First-principles data

ErHf2Sn (space group Cmcm) by DFT (r2SCAN) => bulk elastic modulus 87 GPa
Cu₆MoO₈ (space group R3̄, No. 148) by r²SCAN+U+rVV10 => heat of formation -0.98 eV atom⁻¹
Cr₂Rh₃ (space group I4/mmm, No. 139) by DFT (r2SCAN) => elastic shear modulus 118 GPa, Young's modulus (Y) 296 GPa
MgNiSnO₄ (space group Imma, No. 74), (110) facet by DFT (r2SCAN) => specific surface energy 1.30 J m⁻²
Ba₂CdTe₃ (space group Pnma, No. 62) by DFT (r2SCAN) => bulk elastic modulus 30 GPa
rock-salt CaO (space group Fm-3m) by DFT (r2SCAN) => D_calc 3.38 g/cc, cohesive energy (E_coh) 5.68 eV atom⁻¹; vs experimental value: density = 3.345 g/cm³ (298 K), cohesive energy = 5.5 eV per atom (from formation heats)
La₂PbTe (space group P4/mmm, No. 123) by r²SCAN+rVV10 => heat of formation -1.38 eV atom⁻¹
CuHg2GaS4 (space group I-42m) by DFT (r2SCAN) => magnetic moment 0.00 Bohr magnetons per atom
Pt₂CuAl (space group P4/mmm, No. 123) by DFT (r2SCAN) => atomic volume 13.8 Å^3/atom
Mn₂HfO₆ (space group Pbcn, No. 60) by r²SCAN+U => maximum local magnetic moment 2.52 Bohr magnetons, volume magnetization μ0M 0.00 T, magnetic energy difference ΔE = E_other − EFM (lowest-energy other order) -14.9 meV per magnetic atom
Cu₂Al₂SeS₃ (space group C2, No. 5), (110) facet by DFT (r2SCAN) => specific surface energy 0.57 J m⁻²
Lu₃Ni₆Si₂ (space group Im3̄m, No. 229) by DFT (r2SCAN) => bulk elastic modulus 140 GPa
MnOs (space group Pm-3m) by DFT (r2SCAN) => calculated bandgap energy 0.00 eV
ZnCoFe₄O₈ (space group R3m, No. 160) by hybrid DFT (HSE06) (remark: the magnetic order is undecided) => magnetic moment 0.93 Bohr magnetons per atom; vs experimental value: Co0.5Zn0.5Fe2O4 (alloy, Fd-3m): saturation moment per atom = 0.8286 μB (nanostructure, 4 K, VSM to 10 T)
NaLiV₂O₆ (space group C2/c, No. 15) by hybrid DFT (HSE06) => calculated Eg^dir 4.75 eV
BaLaZnRuO₆ (space group P1, No. 1), (001) facet by DFT (r2SCAN) (remark: may be polar) => specific surface energy 1.15 J m⁻²